Computed values

formula  symmetry  case  functional  remark  result  observed
orthorhombic AuBa₂Li₇  Amm2, orthorhombic  -  GGA-PBEsol  -  formation energy -0.09 eV per atom  -
trigonal Cl₆LuRh  P312, trigonal  -  rev-vdW-DF2  -  volume 25.0 Å³ per atom  -
Li3YSb2  P-3m1  -  HSE  -  net magnetic moment 0.00 μB per atom  -
orthorhombic Cs₃InP₂  Ibam, orthorhombic  -  r2SCAN+rVV10  -  formation energy -0.54 eV per atom  -
rhombohedral KSScSe  R3m, rhombohedral  -  r2SCAN+rVV10  -  static permittivity behind the polarons 13.0  -
triclinic P₅S₃Zn  P-1, triclinic  -  HSE  -  computed least direct gap 1.49 eV  -
rhombohedral CSbTh₂  R-3m, rhombohedral  -  vdW-DF3-opt2  -  formation energy -0.61 eV per atom  -
rhombohedral CN₂Sn  R-3m, rhombohedral  -  r²SCAN  -  computed least direct gap 1.71 eV  -
rhombohedral AuPd  R-3m, rhombohedral  -  r²SCAN  -  plasma energy in r2SCAN 5.97 eV; resistivity at 300 K of a square wire 8 nm wide in r2SCAN 12.0 μΩ cm; phonon-limited resistivity at 77 K by Ziman's formula in r2SCAN 0.72 μΩ cm; rise of the phonon-limited resistivity with temperature at 300 K in r2SCAN 0.35 % per K; Drude lifetime of the electrons at 300 K in r2SCAN 35.4 fs; ratio of the highest to the lowest resistivity by direction 1.22  -
LiLa2N6  C2/m  -  r²SCAN  -  net magnetic moment 0.00 μB per atom  -
monoclinic Hf₂S₆Zr  C2/m, monoclinic  -  r²SCAN  without LO-TO splitting  highest zone-center phonon frequency 341 cm⁻¹  -
orthorhombic Au₅Ge₅LiMg₄  Imm2, orthorhombic  -  r²SCAN  -  volume 19.5 Å³ per atom  -
monoclinic Ga₂Te₃  Cc, monoclinic  -  r²SCAN  -  density 5.37 g/cm³; energy above competing phases 7 meV/atom; cohesive energy 2.89 eV/atom  Ga2Te3 (F-43m): cohesive energy 3.04 eV per atom (heats of formation); Ga2Te3 (α, F-43m): density 5.57 g/cm³ (300 K)
monoclinic AlRbSe₂  C2/c, monoclinic  -  r2SCAN+rVV10  -  volume 30.7 Å³ per atom  -
tetragonal Al₂PbS₄  I422, tetragonal  -  r2SCAN+rVV10  -  density 4.04 g/cm³; energy above competing phases 31 meV/atom; cohesive energy 4.37 eV/atom  Al2PbS4 (tetragonal): density 4.17 g/cm³ (directly measured, not X-ray)
cubic BIr₃Y  Pm-3m, cubic  -  r2SCAN, for the best-conducting or the mean polarisation  -  energy of the lowest plasmon for the best-conducting or the mean polarisation 14.10 eV  -
rhombohedral Rb₂C₆H  R-3m, rhombohedral  wavelength: 1064, thickness: 10  PBE, for the best-conducting or the mean polarisation  -  energy of the lowest plasmon for the best-conducting or the mean polarisation 2.27 eV  -
orthorhombic CuLiP₂Sr₂  Pmmn, orthorhombic  -  PET-MAD, harmonic, on a structure that the potential relaxed and DFT didn't  -  lowest optical phonon at Γ (negative if imaginary) by a learned potential 84 cm⁻¹; highest phonon at Γ without the LO shift by a learned potential 438 cm⁻¹; lowest phonon among the waves that double the cell (negative if imaginary) by a learned potential 56 cm⁻¹; most imaginary phonon (negative, or 0 if there is none) by a learned potential 0 cm⁻¹; top of the phonon spectrum by a learned potential 442 cm⁻¹; mean phonon frequency by a learned potential 195 cm⁻¹  -
hexagonal AsCsZn  P6₃/mmc, hexagonal  -  r²SCAN  -  electronic permittivity 8.40  -
orthorhombic ISSc  Pmmn, orthorhombic  -  r2SCAN+D4  -  computed band gap 2.04 eV  -
tetragonal Ga₃GeK  I4mm, tetragonal  -  r²SCAN  -  volume 21.7 Å³ per atom  -
monoclinic O₅SbV  P2₁/m, monoclinic  -  r2SCAN+rVV10, averaged at 300 K  -  mean hole mass 5.20 mₑ  -
tetragonal Ga₃GeMg  P4/nmm, tetragonal  compare: mixture  LDA against the same mixture  -  energy in LDA above the mixture of its competing phases 79 meV per atom  -
cubic Ca₃NP  Pm-3m, cubic  -  r²SCAN  -  volume 20.8 Å³ per atom  volume 21.16 Å³/atom (diffraction)